{"formula": "Co3Mn2Pd", "sg": "P3m1", "xc": "DFT-PBEsol", "computed Eg [eV]": 0.0}
{"formula": "AlBiO6Sc2", "sg": "R3", "case": "(0001) in-plane biaxial strain of +2%, no out-of-plane cell relaxation", "xc": "DFT-PBEsol", "strain energy Es [meV per atom]": 12.08, "average in-plane stress (σxx + σyy)/2 (tensile > 0) [GPa]": 8.299}
{"formula": "B3N4Sc", "sg": "P3m1", "xc": "DFT-PBE", "E_form [eV atom⁻¹]": -1.0}
{"formula": "MoTe4W", "sg": "P-6m2", "case": "uniaxially strained by -1.6% along [1-100]", "xc": "PBE0@PBE", "computed Eg [eV]": 1.8}
{"formula": "L21 Cu2InTm", "xc": "DFT-PBEsol", "electronic DOS in a window of about ±0.2 eV centered on the Fermi energy [states/eV per atom]": 2.474, "mean magnitude of the group velocity on the Fermi surface [10⁵ m/s]": 1.215, "spin polarization P close to the Fermi level [%]": -81.12, "largest local magnetic moment (spin contribution) [μB]": 1.422}
{"formula": "Ac4Ge2HgLi", "sg": "R-3m", "xc": "optB86b-vdW", "computed Eg [eV]": 0.0}
{"formula": "zinc-blende boron monophosphide", "xc": "GW (G₀W₀@PBE)", "computed direct gap Eg,dir [eV]": 4.321, "lab value": "BP (F-43m): smallest direct gap 4.25 eV (film, photo- and electroreflectance)"}
{"formula": "N4Nb2TaZr", "sg": "R3m", "xc": "PET-MAD-S 1.6 (machine-learned potential)", "volume per atom [Å³ per atom]": 11}
{"formula": "rock-salt silver monochloride", "sg": "Fm-3m", "case": "at the lattice parameters of AgBr", "xc": "DFT-PBEsol", "average distance from each atom to its closest neighbor [Å]": 2.841, "average distance from the Cl site to its 6 nearest neighbors [Å]": 2.841}
{"formula": "Br4PdPt", "sg": "Pc", "xc": "DFT-PBEsol", "remark": "doubtful", "static dielectric constant κ": 11}
{"formula": "antiperovskite AlCCo3", "xc": "DFT-PBE", "remark": "doubtful", "electronic DOS in a window of about ±0.2 eV centered on the Fermi energy [states/eV per atom]": 0.502}
{"formula": "C2SiZr", "sg": "R3m", "case": "uniaxially strained by +0.8% along [0001]", "xc": "DFT-PBEsol", "remark": "doubtful", "mean high-frequency relative permittivity": 14.91, "n∞ (orientational average)": 3.861}
{"formula": "WMoSe4", "case": "sheet, +3% biaxial strain in its plane", "xc": "DFT-PBE", "electron affinity [eV]": 4.0}
{"formula": "thorium dodecaboride (ThB12)", "sg": "Fm-3m", "case": "at 5 gigapascals", "xc": "r2SCAN+rVV10", "volume per atom [Å³ per atom]": 8}
{"formula": "GeO2SiSr6", "sg": "Pmma", "case": "+0.8% biaxial strain parallel to (001)", "xc": "DFT-PBE", "computed direct gap Eg,dir [eV]": 0.245}
{"formula": "lead ferrotantalate (Pb2FeTaO6)", "sg": "Pmm2", "xc": "rSCAN", "remark": "not the ground state; doubtful: it includes the strain energy of another functional's geometry", "E_form [eV atom⁻¹]": -2.1}
{"formula": "L12 Pt3Ga", "sg": "Pm-3m", "case": "+1.5% uniaxial strain along [001]", "xc": "revTPSS", "electronic DOS in a window of about ±0.2 eV centered on the Fermi energy [states/eV per atom]": 0.640, "mean magnitude of the group velocity on the Fermi surface [10⁵ m/s]": 3.536, "uniaxial stress (tension positive) [GPa]": 3.257}
{"formula": "PbGe2SiO8", "sg": "Cmmm", "xc": "MACE-MPA-0+D3(BJ) (machine-learned potential)", "E_form [eV atom⁻¹]": -1.8}
{"formula": "GeSi9", "sg": "R3m", "xc": "MS2", "hole effective mass (harmonic mean over directions) [m₀]": 0.253}
{"formula": "NaCl-type manganese monotelluride", "xc": "DFT-PBE", "remark": "not the ground state", "electronic DOS in a window of about ±0.2 eV centered on the Fermi energy [states/eV per atom]": 0.664, "mean magnitude of the group velocity on the Fermi surface [10⁵ m/s]": 5.131, "spin polarization P close to the Fermi level [%]": -22.53, "polycrystalline shear modulus in the Voigt-Reuss-Hill approximation [GPa]": 28.84, "VRH Young's modulus [GPa]": 70.81, "elastic stiffness coefficient c11 [GPa]": 99.50, "lab value": "MnTe (F-43m): Young's modulus 34 GPa (film, nanoindentation on the)"}
{"formula": "O2PbSn", "sg": "P4mm", "case": "-3% biaxial strain parallel to (001)", "xc": "DFT-PBE", "computed direct gap Eg,dir [eV]": 1.757}
{"formula": "Al6La", "sg": "P4/nbm", "xc": "MACE-MPA-0 (machine-learned potential)", "remark": "without LO-TO splitting", "maximum zone-center phonon frequency (no LO-TO splitting) [cm^-1]": 364}
{"formula": "MoSeTe", "sg": "P6_3mc", "xc": "PET-OMat-S+D3(BJ) (machine-learned potential)", "polycrystalline shear modulus in the Voigt-Reuss-Hill approximation [GPa]": 38.87, "VRH Young's modulus [GPa]": 94.51, "elastic stiffness coefficient c11 [GPa]": 162.2, "elastic stiffness coefficient c12 [GPa]": 33.69, "elastic stiffness coefficient c13 [GPa]": 16.72, "elastic stiffness coefficient c33 [GPa]": 76.88}
{"formula": "Ge7Si", "sg": "P-43m", "case": "-2% biaxial strain parallel to (110)", "xc": "DFT-PBEsol", "strain energy Es [meV per atom]": 9.629, "average in-plane stress (σxx + σyy)/2 (tensile > 0) [GPa]": -3.460}
{"formula": "DyNiSb", "sg": "F-43m", "xc": "PET-OMat-S (machine-learned potential)", "volume per atom [Å³ per atom]": 21, "lab value": "volume 20.92 Å³/atom (diffraction)"}
{"formula": "Ru2Ir2Cu3Al7", "sg": "P4mm", "xc": "PET-OMAD-S (machine-learned potential)", "bulk modulus B [GPa]": 168}
{"formula": "BaSrTi2O6", "sg": "Pm", "xc": "rigid-ion Morse (force field)", "remark": "doubtful", "volume per atom [Å³ per atom]": 12}
{"formula": "delafossite silver indium oxide", "sg": "R-3m", "xc": "HSE06@PBE", "computed Eg [eV]": 1.5, "lab value": "band gap 1.9 eV (α, delafossite)"}
{"formula": "TiMoCSi", "sg": "R3m", "xc": "SCAN", "electronic DOS in a window of about ±0.2 eV centered on the Fermi energy [states/eV per atom]": 0.747, "mean magnitude of the group velocity on the Fermi surface [10⁵ m/s]": 3.526}
{"formula": "AsCaFe2P", "sg": "I4mm", "case": "uniaxially strained by -3% along [100]", "xc": "MACE-MPA-0 (machine-learned potential)", "strain energy Es [meV per atom]": 7.485, "uniaxial stress (tension positive) [GPa]": -5.051}
{"formula": "sulvanite copper niobium selenide", "xc": "DFT-PBE", "lowest zone-centre optic mode frequency (negative when imaginary) [cm^-1]": 72.16, "mean high-frequency relative permittivity": 7.213}
{"formula": "Cu2GaInO4", "sg": "P-3m1", "case": "+1.5% [0001] uniaxial strain, lateral dimensions fixed", "xc": "MACE-MPA-0+D3(BJ) (machine-learned potential)", "remark": "without LO-TO splitting", "maximum zone-center phonon frequency (no LO-TO splitting) [cm^-1]": 646}